First-principles data

[DFT (r2SCAN)] Ag6BiO8(CO3) (space group Cc), neutral O vacancy, O-rich: formation energy = 0.11 eV
[DFT (r2SCAN)] Sr15Co2Sc2Ti6O35 (space group P1) (remark: the magnetic order is undecided): largest atomic moment = 1.41 μB, magnetisation = 0.06 T, lead of parallel spins over the best other order = 0.0 meV per magnetic atom
[DFT (r2SCAN)] tetragonal Pt3Ge (space group I4/mcm): volume = 15.3 Å³/atom
[DFT (r2SCAN)] ZrGa2 (space group P63/mmc), (20-23) surface: surface energy = 1.47 J/m2
[DFT (r2SCAN)] orthorhombic Rb2CuCl3 (space group Pnma): shear modulus = 11 GPa, Young's modulus = 27 GPa
[DFT (r2SCAN)] hexagonal B13C3N12 (space group P-6), neutral N vacancy defect (v_N), N-rich chemical potentials: formation energy = 5.11 eV
[DFT (r2SCAN)] monoclinic MgAl3SnN5 (space group P21), (10-1)-oriented surface (remark: may be polar): surface energy = 2.09 J/m2
[r²SCAN+rVV10] Cs2GeCl4 (space group Fmm2): density = 3.36 g/cm³, energy above competing phases = 15 meV/atom, cohesive energy = 3.35 eV/atom
[r²SCAN+D4] chalcostibite CuSbS2 (space group Pnma): formation energy = -0.33 eV/atom; vs measured: formation enthalpy -127 kJ/mol (at 298 K, by electromotive force measurements)
[DFT (r2SCAN)] BaNd2CuO5 (space group P4/mbm): density = 7.19 g/cm³, energy above competing phases = -25 meV/atom
[DFT (r2SCAN)] BaLaAu3 (space group Cmcm): shear modulus = 20 GPa, Young's modulus = 53 GPa
[G0W0 with spin-orbit coupling] hexagonal ordered W0.875Mo0.125Se2 (space group P-6m2): calculated band gap = 1.33 eV